Simulation summary

We ran PBE on orthorhombic Sn4CuAg11 [Fmm2] and found that its mean atomic volume is 19.1 Å³ per atom.
We ran AM05 on trigonal ZnCoTe2 [P-3m1] (-1.5% [11-20] uniaxial strain) and found that its mean atomic volume is 19.4 Å³ per atom.
When tetragonal GaPtCu6 [P4/mmm] ((110) plane strained biaxially by -2%) is calculated with PBE, the mean atomic volume is 12.7 Å³ per atom.
When orthorhombic Co5RuTaAl [Pmm2] is calculated with MACE-MPA-0 (machine-learned potential), the mean atomic volume is 12.3 Å³ per atom.
We ran PBE on rhombohedral ZrHf [R-3m] and found that its mean atomic volume is 22.9 Å³ per atom.
We ran PBE+D3(BJ) on KNa2CuO2 [I4mm] and found that its mean atomic volume is 16.8 Å³ per atom.
We ran r²SCAN on cubic GaAuLi2 [F-43m] (under 5 GPa pressure) and found that its mean atomic volume is 13.8 Å³ per atom. As measured, GaAuLi2 (F-43m) at ambient pressure has a volume of 14.81 Å³/atom (diffraction).
When NiAs-type NbS [P63/mmc] is calculated with r²SCAN (remark: doubtful: it relaxed to a cell whose proportions differ from the given one's by over 8%), the mean atomic volume is 16.1 Å³ per atom. In the lab, it shows a volume of 15.42 Å³/atom (diffraction).